| crystal | symmetry | method | theoretical band gap Eg [eV] | experiment |
|---|---|---|---|---|
| InSe | R-3m, #166 | GW (G0W0@r2SCAN) | 1.4 | InSe (R3m): band gap 1.35 eV (at an unstated temperature, from exciton peaks in transmission) |